compound; space group; system; method; remark; result; measured
ilmenite-type LiAsO3; R-3, rhombohedral; -; optB86b-vdW; -; "density ρ 4.47 g/cc; formation energy with respect to competing phases -61 meV per atom"; LiAsO3 (C2/c): density 3.66 g/cm³ (single crystal, pycnometry)
Al7RuW12O48 (aluminum ruthenium tungsten oxide); P1, triclinic; -; r2SCAN; -; "density ρ 5.12 g/cc; formation energy with respect to competing phases 26 meV per atom; crystal binding energy relative to isolated atoms 6.37 eV per atom"; -
Zr4NiN2 (zirconium nickel nitride); Cmcm, orthorhombic; -; r2SCAN; -; volume per atom 15.1 Å^3/atom; -
CsGdCdS3 (cesium gadolinium cadmium sulfide); Cmcm, orthorhombic; -; r2SCAN; -; "maximum magnetic moment on an individual atom 6.97 μB; μ0M 0.00 T; FM stabilisation energy against the most favourable competing order -2 meV per magnetic atom"; -
HfMn6GaSn5 intermetallic; P-6m2, hexagonal; -; r2SCAN; -; mean formation energy of a set of vacancies 1.05 eV; -
Sc2TaN3 (scandium tantalum nitride); Pnma, orthorhombic; -; r²SCAN+rVV10; 94% if the elements aren't told apart; area fraction of the dominant facet family in the Wulff shape 58 %; -
MnGe2 (manganese germanide); I4/mcm, tetragonal; -; r2SCAN; -; ΔHf 0.07 eV per atom; -
Ir6ZnGa5 intermetallic; Immm, orthorhombic; -; r2SCAN; -; computed E_gap 0.00 eV; -
Bi2Ru2O7; Fd-3m; -; r2SCAN; -; "Wulff shape elongation 1; degree of flatness of the equilibrium particle shape 1; ⟨γ⟩_Wulff 0.952 J/m^2; formation energy at a particle size of 5 nm -1.133 eV per atom; sphericity of the Wulff shape 0.96"; -
Ga2AlAsSe3; Cm, monoclinic; -; G₀W₀@r²SCAN; -; computed G0W0 band gap 1.77 eV; -
NdThCo4 intermetallic; Pmmm, orthorhombic; -; r2SCAN; -; "density ρ 9.01 g/cc; formation energy with respect to competing phases 24 meV per atom; density of states at the Fermi energy 0.66 per eV per atom"; -
Nb3In intermetallic; Pm-3n, cubic; -; a learned potential, harmonic, on a structure that the potential relaxed and DFT didn't; -; "frequency of the softest zone-centre optic mode with a machine-learning interatomic potential (negative when imaginary) 50 cm-1; ω_max(Γ) (MLIP, no LO-TO splitting) 199 cm-1; lowest phonon frequency at cell-doubling wavevectors from a machine-learning potential (negative if imaginary) -52 cm-1; wavenumber of the largest imaginary mode from a machine-learned force field (written as negative, 0 if absent) -52 cm-1; highest phonon wavenumber calculated with a machine-learning force field 199 cm-1"; -
MnFe4In intermetallic; P-1, triclinic; -; r2SCAN; -; ΔHf 0.09 eV per atom; -
Zr10Ir3Pt3 intermetallic; P-62m, hexagonal; -; r2SCAN; -; surface energy for the energetically favored orientation and termination 1.62 J/m^2; -
Cu2CdGeTe2Se2; C2, monoclinic; -; r2SCAN; -; "shear modulus μ 24 GPa; Young modulus 62 GPa"; -
Li2Si2O5; Ccc2, orthorhombic; non-spin-polarized; r2SCAN; -; ΔHf -2.83 eV per atom; Li2Si2O5 (Ccc2): formation enthalpy -2560 kJ/mol (powder, 298.15 K, hydrofluoric acid solution calorimetry)
Y7HgS5 (yttrium mercury sulfide); Cmcm, orthorhombic; (027) surface; r²SCAN+rVV10; -; surface energy 1.20 J/m^2; -
Tl2HfO3; P21/m; -; r2SCAN; -; magnetization M 0.00 μB/atom; -
TlCrF4 (thallium chromium fluoride); C2/c, monoclinic; -; r²SCAN+U; -; ΔHf -2.73 eV per atom; -
Cu2ZnSnTe3Se; P1; -; HSE06; -; magnetization M 0.00 μB/atom; -
Fe7Al3 intermetallic; C2/m, monoclinic; -; r2SCAN; -; volume per atom 12.3 Å^3/atom; -
ZnSiAsP; I212121; (102) surface; the study of adsorption in HSE06+D4 (starting from r²SCAN+rVV10's structures); -; ΔE_ads of H (HSE06-D4) -0.47 eV; -
Rh2AlSi2; P-3m1; -; r2SCAN; -; "density ρ 6.69 g/cc; formation energy with respect to competing phases 86 meV per atom; crystal binding energy relative to isolated atoms 5.48 eV per atom; density of states at the Fermi energy 0.25 per eV per atom"; -
CaPdTeO6; P-31c, trigonal; -; HSE06; -; computed E_gap 3.60 eV; -
Cd2FeSbO6; R3, rhombohedral; -; r²SCAN+U; -; "computed minimum vertical gap between the valence and conduction bands 1.86 eV; computed band gap in the presence of spin-orbit coupling 1.86 eV"; -
VCrC (vanadium chromium carbide); P21212, orthorhombic; -; r2SCAN; the magnetic order is undecided; "maximum magnetic moment on an individual atom 0.71 μB; μ0M 0.00 T; absolute spin polarisation at the Fermi level 0.00 %; FM stabilisation energy against the most favourable competing order -3 meV per magnetic atom"; -
melilite-type Ca2ZnGe2O7; -; (102) surface; r2SCAN; -; surface energy 0.95 J/m^2; -
Ca5MnO6 (calcium manganese oxide); C2/m, monoclinic; -; r2SCAN; -; volume per atom 13.2 Å^3/atom; -
SrInBi; Pnma; (001) surface; r²SCAN+rVV10; -; electron work function 3.82 eV; -
Gd2MgPtO6 (gadolinium magnesium platinum oxide); P21/c, monoclinic; -; r2SCAN; -; incompressibility 177 GPa; -
Mg3NiRh2 intermetallic; Cmmm, orthorhombic; (100) surface; r2SCAN; -; electron work function 4.12 eV; -
Zr3AsTe3; P63/m, hexagonal; -; r2SCAN; -; volume per atom 29.2 Å^3/atom; -